## Au3SbSe4 [I-42m]
r2SCAN results
cell volume per atom: 27.0 Å³/atom

## HfZnGa2 [C2/m, #12]
PBEsol results
cell volume per atom: 15.9 Å³/atom

## RbBiS2 [R3m, #160]
PET-OMat-S+D3(BJ) (machine-learned potential) results
cell volume per atom: 28.3 Å³/atom

## Ba2SrCaTe4 [P2/m]
WC results
cell volume per atom: 37.7 Å³/atom

## MgZn2STeSe [C2, #5]
r2SCAN results
cell volume per atom: 24.6 Å³/atom

## ScAg5 [P4/mmm, #123]
PET-OMat-S (machine-learned potential) results
cell volume per atom: 18.6 Å³/atom

## Ti4C [Pm-3m, #221]
r2SCAN results
cell volume per atom: 15.1 Å³/atom

## BiSbOS2 [P4/nmm, #129], -3% isotropic strain within the (001) plane
LDA results
cell volume per atom: 19.4 Å³/atom

## CaZrBi2 [R-3m, #166]
HSE06 results
cell volume per atom: 29.8 Å³/atom

## Cd3Mg2S5 [R3m]
PBEsol results
cell volume per atom: 23.8 Å³/atom

## HgCd3SeTe3 [P3m1, #156]
PET-OMat-S (machine-learned potential) results
cell volume per atom: 34.8 Å³/atom

## Cu2CdSiSe2Te2 [C2]
MACE-MPA-0 (machine-learned potential) results
cell volume per atom: 26.0 Å³/atom

## CdSnN2 [I-42d, #122]
r2SCAN results
cell volume per atom: 15.6 Å³/atom

## Na3Au2I [P4/mmm]
SevenNet-0 (machine-learned potential) results
cell volume per atom: 26.7 Å³/atom

## Ag2In2Zr2TeSe5 [Pm]
r2SCAN results
cell volume per atom: 26.6 Å³/atom

## Ag2CuAsSe4 [I-4]
HSE06 results
cell volume per atom: 24.6 Å³/atom

## cubic BAs [F-43m, #216], uniaxially strained by -2% along [001]
PET-OMAD-S+D3(BJ) (machine-learned potential) results
cell volume per atom: 13.2 Å³/atom
experiment: unstrained BAs (F-43m): volume = 13.63 Å³/atom (diffraction)

## Ta2CN [P3m1, #156]
r2SCAN+rVV10 results
cell volume per atom: 13.4 Å³/atom

## Hf4TaW3Si4 [I-42m, #121]
r2SCAN results
cell volume per atom: 17.0 Å³/atom

## La2AsBr2 [C2/m, #12]
BEEF-vdW results
cell volume per atom: 34.5 Å³/atom

## Sr2Sb2O2S3 [C2/m, #12], -1.2% isotropic strain within the (001) plane
PBEsol results
cell volume per atom: 20.9 Å³/atom

## MgCuAs [P4/nmm, #129]
MACE-MPA-0 (machine-learned potential) results
cell volume per atom: 16.7 Å³/atom
experiment: volume = 16.31 Å³/atom (diffraction)

## CsPdO6Cl [P312, #149]
PBEsol results
cell volume per atom: 15.2 Å³/atom

## CsN3 [R-3m, #166]
PET-OMat-S (machine-learned potential) results
cell volume per atom: 28.7 Å³/atom

## Ga2Al4Sb3As3 [Pmm2, #25]
PET-OMAD-S+D3(BJ) (machine-learned potential) results
cell volume per atom: 25.0 Å³/atom

## Si4Se5SO2 [C2]
PBEsol results
cell volume per atom: 22.5 Å³/atom

## ordered Ga0.5Al0.5N [R-3m, #166]
r2SCAN results
cell volume per atom: 8.8 Å³/atom

## Sn2Ge3S2Te3 [Cm, #8], uniaxially strained by +0.5% along [100]
r2SCAN results
cell volume per atom: 27.4 Å³/atom

## Ti2CuSn [P4/mmm, #123]
PBEsol results
cell volume per atom: 16.0 Å³/atom

## Ga2Te5 [C2/m, #12]
SevenNet-0+D3(BJ) (machine-learned potential) results
cell volume per atom: 31.1 Å³/atom

## Ag5Pd [P-62m, #189]
HSE06 results
cell volume per atom: 17.2 Å³/atom

## AgCu5 [P4/mmm, #123], uniaxially strained by +1.5% along [110]
EAM (force field) results
cell volume per atom: 12.8 Å³/atom